Computed values

Compound	Symmetry	Functional	Cell volume per atom [Å³/atom]	lab value
YNb2O6	C2/m	r²SCAN+rVV10	13.5	-
Sc-Au-Sn compound Sc2Au2Sn	No. 127	DFT (r2SCAN)	20.4	-
trichromium dicarbide	No. 62	DFT (r2SCAN)	8.9	volume = 9.02 Å³/atom (diffraction)
La16Ni8O33 (lanthanum nickel oxide)	No. 82	DFT (r2SCAN)	13.3	-
La3ZnO (lanthanum zinc oxide)	No. 74	r²SCAN+rVV10	24.9	-
fcc nickel	-	DFT (r2SCAN)	10.5	volume = 10.94 Å³/atom (293 K, diffraction)
Ti-Ta compound TiTa3	No. 225	DFT (r2SCAN)	17.9	-
Au2MgGeSe4	No. 82	r²SCAN+rVV10	25.0	-
15R-zinc(II) sulfide	-	r²SCAN+rVV10	19.4	volume = 19.85 Å³/atom (15-layer polytype, diffraction)
HfZr4O (hafnium zirconium oxide)	No. 9	DFT (r2SCAN)	19.7	-
Sc2ZrN3	C2/m	DFT (r2SCAN)	11.6	-
ZrNbO4	C2/m	r²SCAN+rVV10	13.9	-
Ni5Pd4	I4/mmm	DFT (r2SCAN)	12.7	-
BaGeTeO6	No. 188	DFT (r2SCAN)	14.7	-
calcium polonide	No. 225	r²SCAN+rVV10	34.4	-
Bi2SeS2	No. 166	HSE06+D3	25.8	-